When TiSn$_2$Se$_6$ in R$\bar{3}$ is calculated with PET-MAD-S 1.6 (machine-learned potential) (remark: doubtful: it includes the strain energy of another functional's geometry), the formation energy is -0.66 eV atom⁻¹.
When IrCuAl$_2$ in P4/mmm is calculated with LDA (remark: doubtful: it includes the strain energy of another functional's geometry), the formation energy is -0.56 eV atom⁻¹.
When Ni$_3$Co$_4$ in I4/mmm is calculated with vdW-DF-C09 (remark: doubtful: it includes the strain energy of another functional's geometry), the formation energy is 0.00 eV atom⁻¹.
We ran GGA-PBEsol on Hf$_3$Ti$_3$C$_4$ in P3m1 and found that its formation energy is -0.73 eV atom⁻¹.
When Ge$_2$Ga$_2$S$_5$ in P$\bar{3}$m1 is calculated with rVV10, the formation energy is -0.51 eV atom⁻¹.
We ran GGA-PBE on NiPt in P$\bar{6}$m2 (remark: doubtful: it includes the strain energy of another functional's geometry) and found that its formation energy is 0.03 eV atom⁻¹. Experiment gives NiPt (P4/mmm) a formation enthalpy of -19 kJ/mol (298 K, calorimetry).
We ran GGA-PBEsol on tetrarooseveltite (BiAsO$_4$) and found that its formation energy is -1.39 eV atom⁻¹. Experimentally, BiAsO4 (phase not stated) has a formation enthalpy of -795.21 kJ/mol (298.15 K).
When TiSi3C3Sn in P3m1 is calculated with PET-OMat-S (machine-learned potential) (remark: doubtful: it includes the strain energy of another functional's geometry), the formation energy is 0.02 eV atom⁻¹.
When BaLaZn$_2$Ge$_2$ in P$\bar{6}$m2 is calculated with GGA-PBE, the formation energy is -0.60 eV atom⁻¹.
When Ni$_3$Cu$_3$Sn$_2$ in Pm is calculated with r²SCAN (remark: doubtful: it includes the strain energy of another functional's geometry), the formation energy is -0.05 eV atom⁻¹.
We ran r2SCAN+D3(BJ) on CuBaGaF6 in P312 (remark: doubtful: it includes the strain energy of another functional's geometry) and found that its formation energy is -2.88 eV atom⁻¹.
We ran MACE-MPA-0 (machine-learned potential) on NbWTaSi$_6$ in Fmm2 and found that its formation energy is -0.43 eV atom⁻¹.
We ran SevenNet-0+D3(BJ) (machine-learned potential) on SrLaScO4 in I4mm and found that its formation energy is -3.40 eV atom⁻¹.
When Cu2SnP2Cl2 in Fmm2 is calculated with PBE+D3(BJ), the formation energy is -0.19 eV atom⁻¹.
We ran GGA-PBE on La$_2$ScGaO$_6$ in P4/mmm and found that its formation energy is -2.99 eV atom⁻¹.
We ran GGA-PBE on Ca2BiNbO6 in Pmm2 (remark: doubtful: it includes the strain energy of another functional's geometry) and found that its formation energy is -2.29 eV atom⁻¹.
When CdSnSe$_2$ in P4mm is calculated with rVV10, the formation energy is -0.25 eV atom⁻¹.
When LiTiPt2 in Fm-3m is calculated with MACE-MPA-0 (machine-learned potential), the formation energy is -0.84 eV atom⁻¹.
We ran PET-OMat-S (machine-learned potential) on NaNi$_2$ in Fd$\bar{3}$m and found that its formation energy is 0.24 eV atom⁻¹.
When PtCuAlAs in Pmn2$_1$ is calculated with GGA-PBEsol (remark: doubtful: it includes the strain energy of another functional's geometry), the formation energy is -0.33 eV atom⁻¹.
When GeMoS$_4$ in Imma is calculated with GGA-PBEsol, the formation energy is -0.44 eV atom⁻¹.
When Ta$_2$NbCN$_2$ in Pm is calculated with LDA (remark: doubtful: it includes the strain energy of another functional's geometry), the formation energy is -1.09 eV atom⁻¹.
When ReNi$_2$Si in Fm$\bar{3}$m is calculated with optB86b-vdW, the formation energy is 0.11 eV atom⁻¹.
We ran GGA-PBEsol on Pd4Ni4Ge3Si5 in Pm and found that its formation energy is -0.52 eV atom⁻¹.
When Cd$_3$B$_2$Sn$_3$C$_2$ in P$\bar{6}$m2 is calculated with r²SCAN (remark: doubtful: it includes the strain energy of another functional's geometry), the formation energy is 0.93 eV atom⁻¹.
When InVC$_2$ in P3m1 (P3m1 order with 40% unlike pairs) is calculated with GGA-PBE (remark: doubtful: a label or description may not fit the structure that was computed), the formation energy is 0.65 eV atom⁻¹.
We ran GGA-PBEsol on GeZr$_2$TiO$_8$ in C222 and found that its formation energy is -2.91 eV atom⁻¹.
When wolframite-type ScNbO$_4$ in P2/c is calculated with GGA-PBEsol, the formation energy is -3.20 eV atom⁻¹.
We ran r²SCAN on PtNi$_7$ in C2/m (remark: doubtful: it includes the strain energy of another functional's geometry) and found that its formation energy is -0.03 eV atom⁻¹.
When Zr$_3$Ti$_3$In$_2$C$_2$ in P4mm is calculated with LDA, the formation energy is -0.59 eV atom⁻¹.
We ran LDA on Na$_2$S in Pnma and found that its formation energy is -1.13 eV atom⁻¹. In experiments on Na2S (Fm-3m), the formation enthalpy is -364.8 kJ/mol (298 K).
We ran PBE+D3(BJ) on B$_4$N$_3$P in P3m1 (remark: doubtful: the cell may not be fully relaxed) and found that its formation energy is -0.69 eV atom⁻¹.